Simulation summary

- HfSiS (P4/nmm), no spin: r2SCAN bulk modulus B_0 140 GPa
- TaB (Cmcm): PBE bulk modulus B_0 287 GPa [expt.: bulk modulus = 302 GPa (compression measurement)]